DFT results

According to PBE, Au2In2Bi (P3m1) has a heat of formation of -0.1 eV atom⁻¹.
At the PBEsol level, ordered Cd0.25Hg0.5Zn0.25S (Amm2) (+4.5% biaxial strain in the (100) plane) shows a cell length a of 3.881 Å, a b lattice parameter of 8.495 Å, a c-axis length of 12.01 Å, a density of 5.930 g/cc, a mean nearest-neighbour (NN) spacing of 2.475 Å and a shortest S–neighbor distance in the first coordination shell of 2.400 Å.
At the PBE level, Cd2HgTe3 (P3m1) shows a cell length a of 4.678 Å, a c-axis length of 11.44 Å, a density of 6.188 g/cc and a mean nearest-neighbour (NN) spacing of 2.860 Å.
At the PBEsol level, β-copper(II) selenide (+1.6% biaxial strain in the (001) plane) shows a volume of 19 Å³ per atom. Experiment gives unstrained CuSe (P63/mmc) a volume of 19.31 Å³/atom (diffraction).
According to SCAN, AgInSn (F-43m) has a near-Fermi-level density of states (DOS, window half-width ≈ 0.2 eV) of 0.276 states/eV per atom and a Fermi velocity averaged over the Fermi surface of 10.29 10⁵ m/s.
At the r2SCAN level, YScN2 (P4/mmm) (remark: without LO-TO splitting) shows an ω_max(Γ) of 530 cm^-1.
According to LDA, WHfTe4 (P3m1) (at 4 GPa) has a near-Fermi-level density of states (DOS, window half-width ≈ 0.2 eV) of 0.351 states/eV per atom.
At the r2SCAN level, TaW3S8 (Pmm2) (-3% biaxial strain in the (010) plane) shows a near-Fermi-level density of states (DOS, window half-width ≈ 0.4 eV) of 0.256 states/eV per atom.